Calculated properties

trigonal In2GaAl3N6 (P31m, #157), uniaxially strained by +2.4% along [0001] by DFT-PBE → lattice constant a 5.662 Å, lattice constant c 5.487 Å, density 5.061 g/cm³, mean distance to the nearest neighbour 1.965 Å, shortest distance from N to its first shell of neighbours 1.909 Å, longest distance from N to its first shell of neighbours 2.215 Å
tetragonal Lu2MgSnO6 (P4/mmm, #123) by MACE-MPA-0 (machine-learned potential) → formation energy -2.5 eV/atom
orthorhombic CoNiAl2 (Cmcm, #63), biaxially strained by +2% in the (001) plane, cell otherwise fixed by DFT-PBE → density of states within about 0.2 eV of the Fermi level 0.655 states/eV per atom, spin polarisation near the Fermi level -16.88 %, largest spin moment on one atom 0.451 μB, energy relative to the unstrained cell 10.68 meV/atom, mean in-plane stress, positive in tension 7.029 GPa
tetragonal PbZrO3 (PZO) (P4mm, #99), (100)-plane biaxial strain: +1.2% by DFT-r2SCAN → energy relative to the unstrained cell 3.012 meV/atom, mean in-plane stress, positive in tension 2.638 GPa
CsLiCrO4 (F-43m) by DFT-PBE → electron effective mass 3.47 m_e
D022 TaAl3 (I4/mmm) by DFT-PBE → lattice constant a 3.861 Å, lattice constant c 8.573 Å, density 6.804 g/cm³, mean distance to the nearest neighbour 2.730 Å, shortest distance from Al to its first shell of neighbours 2.730 Å, longest distance from Al to its first shell of neighbours 2.885 Å [experiment: a = 3.84 Å (tI8), density 7.02 g/cm³ (298 K)]
rhombohedral ordered Sn0.25Si0.25Ge0.5 (R3m, #160), biaxially strained by +2.4% in the (0001) plane, cell otherwise fixed by GFN1-xTB (tight binding) → energy relative to the unstrained cell 12.49 meV/atom, mean in-plane stress, positive in tension 3.071 GPa
orthorhombic PtNi3Ge4 (Cmmm, #65), at a pressure of 6 GPa by DFT-PBEsol → lattice constant a 5.811 Å, lattice constant b 11.68 Å, lattice constant c 3.040 Å, density 10.65 g/cm³, mean distance to the nearest neighbour 2.543 Å, shortest distance from Pt to its first shell of neighbours 2.649 Å
spinel silicon nitride, biaxially strained by +1.6% in the (001) plane, cell otherwise fixed by GFN1-xTB (tight binding) → calculated smallest direct gap 4.287 eV [experiment: unstrained Si3N4 (c (cubic), Fd-3m): band gap 4.8 eV]
tetragonal InGaAl2N4 (I-4, #82), at a pressure of 5 GPa by PBE+D3 → calculated smallest direct gap 2.249 eV
tetragonal BaPd2CSe (P4mm, #99) by DFT-PBE → calculated band gap 0.0 eV
SnSi3 (P3m1) by rev-vdW-DF2 → density of states within about 0.4 eV of the Fermi level 0.159 states/eV per atom
rhombohedral TiNb6N7 (R-3m, #166) by DFT-r2SCAN → density of states within about 0.4 eV of the Fermi level 0.454 states/eV per atom
SbBN2 (Pmmn), at 1.5 GPa by rev-vdW-DF2 → lattice constant a 2.710 Å, lattice constant b 4.723 Å, lattice constant c 7.143 Å, density 5.833 g/cm³, mean distance to the nearest neighbour 1.637 Å, shortest distance from B to its first shell of neighbours 1.470 Å
tetragonal MgLaYO4 (I4mm, #107), same cell size and shape as MgLaScO4 by DFT-PBE → calculated band gap 2.8 eV
IrCoNiSi6 (Imm2) by revPBE → density of states within about 0.2 eV of the Fermi level 0.255 states/eV per atom
AlSb (F-43m), -1.6% uniaxial strain along [110] by GW (G0W0@PBEsol) → calculated band gap 1.5 eV [experiment: unstrained AlSb (zincblende, F-43m): band gap 1.6 eV (0 K)]
monoclinic ordered W0.5Mo0.5 (P2/m, #10), biaxially strained by +3% in the (001) plane, cell otherwise fixed by DFT-PBEsol → mean distance to the nearest neighbour 2.730 Å, shortest distance from Mo to its first shell of neighbours 2.730 Å, longest distance from Mo to its first shell of neighbours 2.805 Å
rhombohedral CdB2ZrO6 (R-3, #148), (0001)-plane biaxial strain: -1% by DFT-PBE → hole mass (harmonic mean over directions) 1.208 m_e, energy relative to the unstrained cell 1.966 meV/atom, mean in-plane stress, positive in tension -2.597 GPa
zinc-blende CdS (F-43m), -1.5% uniaxial strain along [001] by GW (G0W0@PBE) → calculated smallest direct gap 1.892 eV [experiment: unstrained CdS (sphalerite, F-43m): band gap 2.42 eV (298 K)]
orthorhombic MnPdCoNi5 (Pmm2, #25) by DFT-r2SCAN (remark: doubtful: it includes the strain energy of another functional's geometry) → formation energy 0.0 eV/atom
manganese metagermanate ilmenite, at a pressure of 20 GPa by DFT-r2SCAN → hole mass (harmonic mean over directions) 2.627 m_e, largest spin moment on one atom 4.464 μB [experiment: MnGeO3 (R-3) at ambient pressure: ordered moment 4.6 μB (for Mn, 4.2 K, time-of-flight neutron powder diffraction)]
BeH2 (P3121) by SevenNet-l3i5 (machine-learned potential) (remark: without LO-TO splitting) → highest zone-center phonon 1950 cm-1
rhombohedral InCrO3 (R3c, #161), (10-10)-plane biaxial strain: -1% by MACE-MPA-0 (machine-learned potential) → energy relative to the unstrained cell 1.950 meV/atom, mean in-plane stress, positive in tension -2.731 GPa
monoclinic Ta3W2C5 (C2/m, #12) by DFT-PBE → calculated band gap 0.0 eV
monoclinic ScGaO3 (Cm, #8), same cell size and shape as InGaO3 by DFT-PBE → mean distance to the nearest neighbour 1.976 Å, mean distance from the Sc site to its first shell of neighbours 2.100 Å
tetragonal Mo4O5 (I4/m, #87) by PET-OMAD-S (machine-learned potential) (remark: doubtful: the cell's symmetry or starting geometry may have kept it from a lower structure) → elastic constant C11 163.5 GPa, elastic constant C12 418.2 GPa, elastic constant C13 187.2 GPa, elastic constant C33 495.1 GPa, elastic constant C44 -17.93 GPa
hexagonal Hf3CN2 (P6322, #182), (0001)-plane biaxial strain: +0.8% by DFT-r2SCAN → lattice constant a 5.525 Å, lattice constant c 5.442 Å, density 13.29 g/cm³, mean distance to the nearest neighbour 2.289 Å, shortest distance from C to its first shell of neighbours 2.289 Å, longest distance from C to its first shell of neighbours 2.289 Å
monoclinic EuNiIn4 (P21/m, #11) by PBE+U → largest spin moment on one atom 6.730 μB
rhombohedral W2CoNiSi2 (R-3m, #166) by DFT-r2SCAN → density of states within about 0.2 eV of the Fermi level 0.313 states/eV per atom, spin polarisation near the Fermi level 42.99 %, largest spin moment on one atom 1.170 μB
tetragonal Ti2NbW3Al10 (P4mm, #99), biaxially strained by +3% in the (110) plane, cell otherwise fixed by PET-OMAD-S (machine-learned potential) → energy relative to the unstrained cell 27.78 meV/atom, mean in-plane stress, positive in tension 9.017 GPa
GaTe (gallium telluride), nanosheet, isotropic in-plane strain of -2.4% by DFT-PBEsol → lowest optical phonon at the zone centre (negative if imaginary) 44.75 cm⁻¹